Simulation summary

In the lab, unstrained Ag5S4Sb (stephanite, Cmc21) shows a band gap of 1.62 eV (powder, diffuse reflectance spectroscopy). According to r²SCAN, Ag₅S₄Sb [C2/m, #12] ([100] axis strained uniaxially by -1%) has a computed energy gap of 0.00 eV.
According to LMBJ, Cs2PdO2 [Immm] has a computed energy gap of 1.56 eV.
According to DD-r2SCANH, C₁₇H₁₀FN₃O₂ [P-1, #2] (external pressure of 3 GPa) has a computed energy gap of 3.85 eV.
At the HSE06 level, Co₂Ta₃V [Fmm2, #42] ([001] axis strained uniaxially by +0.5%) shows a computed energy gap of 0.00 eV.
According to EV93, BrI₃Mg₄S₂ [Cm, #8] (same cell size and shape as Mg₄Se₂I₃Br) has a computed energy gap of 2.95 eV.
At the PBEsol level, Cd₃Hg₂Se₅ [R3m, #160] shows a computed energy gap of 0.00 eV.
At the MS-B86bl level, CuMgSTe [P4/mmm, #123] (external pressure of 4.5 GPa) shows a computed energy gap of 0.00 eV.
According to HISS+SOC, BrCs₂I₅K₄ [Amm2, #38] (strained +1.8% in shear between [001] and [010]) has a computed energy gap of 4.83 eV.